crystal  space group  system  functional  remark  result  experimental value
scandium aluminum nitride (ScAlN2)  R-3m, No. 166  +1% uniaxial strain along [11-20]  AM05  -  volume per atom 9.8 Å³ per atom  -
Ge4SSe3  Pm, No. 6  -3% biaxial strain in the (001) plane, other dimensions held  TASK  -  computed energy band gap 0.61 eV  GeS0.25Se0.75 (alloy, Pnma): band gap = 1.27 eV (nanostructure, diffuse reflectance)
Sc3C2Cl  P-3m1, No. 164  -  PET-OMAD-S (machine-learned potential)  -  E_f -1.07 eV/atom  -
copper antimony diselenide  R3m, No. 160  -  DFT-PBE  doubtful  lattice constant a 4.126 Å; unit-cell edge length c 21.63 Å  -
ZnC2S4  P21/c, No. 14  -  r2SCAN+D3(BJ)  -  E_f -0.04 eV/atom  -
high quartz (silicon dioxide)  -  +1% uniaxial strain along [0001], other dimensions held  vdW-DF2  -  lowest zone-centre optic mode frequency (negative when imaginary) -67.96 cm^-1  -
Ta6GaPb  Pm-3  -  DFT-PBEsol  -  volume per atom 17.9 Å³ per atom  -
hafnium tin oxide (HfSn3O8)  P2, No. 3  -  optB88-vdW  -  computed direct band gap 2.232 eV  -
CaZrPd2Pb intermetallic  Cmmm, No. 65  -  DFT-PBE  doubtful: it includes the strain energy of another functional's geometry  E_f -0.58 eV/atom  -
TiPdZn2 intermetallic  Fm-3m, No. 225  +2.4% uniaxial strain along [110], other dimensions held  revPBE  -  density of states within about 0.2 eV of the Fermi energy 0.520 states/eV per atom; average Fermi velocity 3.088 10⁵ m/s  -
B20 manganese monosilicide  -  +1% biaxial strain in the (001) plane  DFT-PBE  -  volumetric mass density 5.855 g/cm^3; mean NN distance 2.296 Å; d_min(Mn–first shell) 2.296 Å; maximum first-shell Mn–neighbour separation r_max 2.801 Å; lattice strain perpendicular to the (001) planes -0.575 %  unstrained MnSi (P213): density = 5.9 g/cm³ (288 K)
tungsten molybdenum telluride (WMo3Te8)  Pmm2, No. 25  -  rVV10  doubtful  electron band mass 0.53 m_0  -